Calculated properties

## molybdenum (Mo) (Im3̄m, no. 229)
LDA results
bulk modulus B0: 297 GPa
expt.: bulk modulus 272.5 GPa (300 K)

## zinc silicon nitride (ZnSiN₂) (R3m, no. 160)
PBEsol results
computed Eg^dir: 0.684 eV

## CuLi₂Sb (F4̄3m, no. 216), -1% biaxial strain in the (001) plane
PET-MAD-S 1.6+D3(BJ) (machine-learned potential) results
remark: without LO-TO splitting
ω_max(Γ): 373 cm-1

## fluorite thorium dioxide, +2% biaxial strain in the (001) plane, other dimensions held
PBEsol results
lowest zone-centre optic mode frequency (negative when imaginary): 248.6 cm-1
average high-frequency dielectric constant: 4.858
static refractive index n(0) averaged over directions: 2.204
linear birefringence (e-ray index minus o-ray index): -0.022
expt.: unstrained ThO2 (Fm-3m): electronic permittivity 4.7 (295 K, infrared ellipsometry), refractive index 2.17 (at 589 nm)

## TiZr₂HfO₈ (P4̄m2, no. 115)
PBEsol results
mean atomic volume: 10.7 Å3/atom

## molybdenum disulfide (MoS₂), free-standing 2D crystal, on the lattice of MoSe2
LDA results
remark: without LO-TO splitting
ω_max(Γ): 457 cm-1

## copper gallium oxide (CuGaO₂) (P3m1, no. 156)
PBE results
mean atomic volume: 12.6 Å3/atom
expt.: CuGaO2 (R-3m): volume 11.32 Å³/atom (diffraction)

## AlGa₅As₆ (P3m1, no. 156), +2.4% biaxial strain in the (0001) plane
GFN1-xTB (tight binding) results
mean atomic volume: 24.5 Å3/atom

## β-germanium nitride (P6₃/m, no. 176)
r2SCAN results
mean atomic volume: 12.4 Å3/atom

## hexagonal dicobalt germanide (P6₃/mmc, no. 194), at 10 GPa
rev-vdW-DF2 results
DOS near EF (about ±0.2 eV): 1.004 states/eV per atom

## CdCu₂SiO₄ (P3̄m1, no. 164)
SevenNet-0 (machine-learned potential) results
formation energy: -0.88 eV atom⁻¹

## ZrSiC₂ (P3m1, no. 156), -0.8% biaxial strain in the (0001) plane
HSE06@PBE results
computed band-gap energy: 1.58 eV

## LuScFe4O8 (C2/m)
r2SCAN results
remark: not the ground state; doubtful: it includes the strain energy of another functional's geometry
formation energy: -2.33 eV atom⁻¹

## Ni₂NbHf (P4/mmm, no. 123), at 6 GPa
PET-OMat-S (machine-learned potential) results
remark: without LO-TO splitting
ω_max(Γ): 211 cm-1

## Ti₂HfGeO₈ (Pm, no. 6)
PBE results
remark: doubtful: it includes the strain energy of another functional's geometry
formation energy: -2.69 eV atom⁻¹

## ZrGe₂SiO₈ (Cmmm, no. 65), +0.8% biaxial strain in the (001) plane
PET-MAD-S 1.6+D3(BJ) (machine-learned potential) results
energy relative to the unstrained structure: 1.537 meV/atom
avg. in-plane stress (+ = tension): 3.101 GPa

## Pt₂MoSi₃ (Pmc2₁, no. 26)
LAK results
DOS near EF (about ±0.4 eV): 0.199 states/eV per atom

## PbCsBrCl₂ (P4/mmm, no. 123), +1.5% uniaxial strain along [001]
r2SCAN results
hole effective mass mh* harmonically averaged over directions: 0.193 mₑ

## Zn₂Cd₂MgTe₅ (Imm2, no. 44), +2% biaxial strain in the (001) plane, other dimensions held
PBEsol results
hole effective mass mh* harmonically averaged over directions: 0.197 mₑ
energy relative to the unstrained structure: 6.495 meV/atom
avg. in-plane stress (+ = tension): 1.704 GPa

## tetragonal strontium carbide
MACE-MPA-0 (machine-learned potential) results
mean atomic volume: 18.9 Å3/atom
expt.: volume 19.09 Å³/atom (diffraction)

## AlInPAs (Pmm2, no. 25), -0.75% biaxial strain in the (001) plane
PW91 results
mean atomic volume: 24.5 Å3/atom

## cubic perovskite lead titanate, started as Pmmm
LDA results
computed Eg^dir: 1.518 eV

## AlNaTe₂ (I4/mcm, no. 140)
PBE results
mean atomic volume: 29.7 Å3/atom

## AuIn (P4/mmm), started as P4/mmm
PET-OMat-S (machine-learned potential) results
bulk modulus B0: 65 GPa

## Y2In3AlN6 (Cm), on the lattice of Y2Sc3AlN6
WC results
remark: doubtful
hole effective mass mh* harmonically averaged over directions: 0.261 mₑ

## L12 Cu₃Au (Pm3̄m, no. 221)
PET-MAD-S 1.6 (machine-learned potential) results
aggregate compressional wave velocity VP: 4.005 km/s
aggregate shear-wave velocity VS: 1.998 km/s
Debye characteristic temperature from elastic data: 283.0 K
expt.: Debye temperature 284 K

## ScBiO3 (Cc), -3.6% biaxial strain in the (100) plane
PBEsol results
energy relative to the unstrained structure: 23.45 meV/atom
avg. in-plane stress (+ = tension): -7.807 GPa

## Zr₃HfCN₃ (Amm2, no. 38)
PBE results
formation energy: -1.56 eV atom⁻¹

## Fe₂Sm₃GeSi₂ (Cmcm, no. 63)
PBE results
formation energy: -0.60 eV atom⁻¹

## Ru₂NbTi (P4/mmm, no. 123), +3.6% shear strain between [110] and [001]
PBE results
DOS near EF (about ±0.2 eV): 0.809 states/eV per atom
average Fermi velocity: 3.209 10⁵ m/s
energy relative to the unstrained structure: 5.209 meV/atom
shear stress: 3.071 GPa

## Zn₂PCl (P4̄m2, no. 115)
SevenNet-0 (machine-learned potential) results
mean atomic volume: 24.9 Å3/atom

## Pb₂SiC (Cm, no. 8)
MACE-MPA-0 (machine-learned potential) results
remark: without LO-TO splitting
ω_max(Γ): 731 cm-1